Calculated properties

compound; symmetry; system; functional; remark; result; expt.
scandium nitride Sc2N; P-3m1, trigonal; lattice fixed to that of Sc2O; DFT-r2SCAN; -; "density of states N(E) averaged over approximately E_F ± 0.2 eV 0.868 states/eV per atom; Fermi-surface average of v_F 2.551 10⁵ m/s"; -
Nb-Ru-In compound NbRu2In; Fm-3m, cubic; -; PBEsol+DMFT; -; "max. long-lived d moment (PM state) 0.054 μ_B; instantaneous d-shell moment (maximum over sites) 1.650 μ_B"; -
Ag4TiS4; I-42m; -; TASK; -; directionally averaged hole effective mass (harmonic mean) 1.381 m0; -
ordered Be2Zr0.5Ti0.5; Immm, orthorhombic; ε_biax = +0.5% in the (001) plane; DFT-PBEsol; -; "density of states N(E) averaged over approximately E_F ± 0.2 eV 0.553 states/eV per atom; strain energy per atom 0.562 meV/atom; half-trace of the in-plane stress tensor (compression negative) 1.359 GPa"; -
TaCrSiC3; P3m1, trigonal; -; DFT-r2SCAN; -; formation energy from the elements 0.1 eV atom⁻¹; -
Sc3Sb2Se; Immm, orthorhombic; -3.6% uniaxial deformation along [100], cell otherwise fixed; MGGAC; -; density of states N(E) averaged over approximately E_F ± 0.2 eV 0.332 states/eV per atom; -
Mg3Hf4Zr2; P-1; at 3 GPa; DFT-PBEsol; -; density of states N(E) averaged over approximately E_F ± 0.2 eV 0.602 states/eV per atom; -
Ag-Al compound AgAl6; C2/m, monoclinic; -; EAM (force field); -; "VRH shear modulus G 26.70 GPa; E_Hill 72.76 GPa; Hill-averaged Poisson ratio 0.362; aggregate compressional wave velocity V_P 5.675 km s⁻¹; transverse elastic wave velocity in the polycrystal 2.635 km s⁻¹; Debye temperature from elastic constants 346.1 K"; -
ordered Rb0.5K0.5LiSe; P4mm, tetragonal; -; HSE06+BSE; -; n_BSE(589 nm) 2.322; -
Zn6Te5S; Cm, monoclinic; ε_biax = +1% in the (001) plane; rVV10; -; lowest optical phonon frequency at Γ (imaginary shown as negative) 27.71 cm⁻¹; -
lutetium osmium aluminum boride LuOs2Al2B; P4/mmm, tetragonal; -; DFT-HSE06; -; "elastic modulus C33 299.3 GPa; elastic modulus C44 65.75 GPa; Hill-averaged Poisson ratio 0.251; aggregate compressional wave velocity V_P 5.359 km s⁻¹; transverse elastic wave velocity in the polycrystal 3.088 km s⁻¹; Debye temperature from elastic constants 408.7 K"; -
Pt-Pd-Ga compound Pt2PdGa; Fmmm, orthorhombic; -; LAK; -; density of states N(E) averaged over approximately E_F ± 0.2 eV 0.553 states/eV per atom; -
linzhiite (iron disilicide); -; -; DFT (LDA); without LO-TO splitting; highest Γ-point phonon frequency 560 cm⁻¹; -
niobium palladium silicide Nb2PdSi2; Immm, orthorhombic; uniaxially strained by +0.75% along [100]; PET-OMat-S (machine-learned potential); -; atomic volume 16 Å3/atom; -
RbLi2BiBr6; R-3; -; PET-OMat-S (machine-learned potential); -; atomic volume 36 Å3/atom; -
MgCu2SiS4; I-42m, tetragonal; -; PBE0; -; calculated direct band gap 3.671 eV; MgCu2SiS4 (Pmn21): band gap 3.2 eV (powder, UV/Vis/NIR diffuse reflectance)
CaB2SiO6; R-3, rhombohedral; -; DFT-PBEsol; -; atomic volume 9 Å3/atom; -
Cu2HgSiSTe2Se; Cm, monoclinic; -; DFT-r2SCAN; -; "minimum first-shell coordination distance d_min of S 2.138 Å; largest S–ligand distance in the first coordination shell 2.296 Å"; -
Hg2ZnSe3; P3m1; -; SOGGA; -; lowest optical phonon frequency at Γ (imaginary shown as negative) 20.12 cm⁻¹; -
BaOsRuO6; P312; -; LAK; -; "density of states N(E) averaged over approximately E_F ± 0.2 eV 0.552 states/eV per atom; max. atomic spin moment m_s 0.000 μ_B"; -
ordered Cs0.5Rb0.5CaAs0.5Sb0.5; P4mm, tetragonal; -; DFT-PBEsol; -; "lowest optical phonon frequency at Γ (imaginary shown as negative) 40.55 cm⁻¹; mean high-frequency relative permittivity 6.257; directionally averaged long-wavelength refractive index 2.501; Δn (n_e − n_o) -0.082"; -
ordered Ba0.5Sr0.5PdZn; P-3m1, trigonal; -; DFT-r2SCAN; -; atomic volume 25 Å3/atom; -
Ca2Os2Ge2C; C2/m, monoclinic; -; SCAN+rVV10; -; formation energy from the elements -0.5 eV atom⁻¹; -
gold indium telluride AuInTe4; C2/m, monoclinic; ε_biax = -1.5% in the (001) plane; PET-OMat-S (machine-learned potential); -; lowest optical phonon frequency at Γ (imaginary shown as negative) 35.10 cm⁻¹; -
SrBiAsO6; P312, trigonal; ε_biax = +2.4% in the (0001) plane; PET-OMAD-S (machine-learned potential); without LO-TO splitting; highest Γ-point phonon frequency 619 cm⁻¹; -
ordered CuGaSe1.5S0.5; C2, monoclinic; pressure: 2 GPa; DFT-HSE06; -; calculated band gap 1.7 eV; CuGaSe1.5S0.5 (alloy, I-42d) at ambient pressure: band gap 1.87 eV (experimental value quoted from Samanta)
V5Pd; Cmmm; -2.25% uniaxial strain along [001], other dimensions held; DFT-HSE06; -; lowest optical phonon frequency at Γ (imaginary shown as negative) 151.2 cm⁻¹; -
K2MnF2Cl4; I4/mmm, tetragonal; -; rMS-RPBEl; -; max. atomic spin moment m_s 2.895 μ_B; -
rubidium mercury selenide Rb2HgSe2; I4/mmm, tetragonal; -; DFT-PBEsol; doubtful; c-axis length 17.02 Å; -
Mo-Zn compound MoZn3; Pmm2, orthorhombic; lattice fixed to that of MoPd3; DFT-HSE06; -; calculated band gap 0.0 eV; -
4H-carborundum; P63mc, hexagonal; under biaxial strain of +1% in the (10-10) plane, other dimensions fixed; DFT-HSE06; -; calculated band gap 3.0 eV; unstrained SiC (4H, P63mc): band gap 3.3 eV (approximate)
Fr2CuAgTiS4; C222, orthorhombic; -; DFT-r2SCAN; -; largest S–ligand distance in the first coordination shell 2.586 Å; -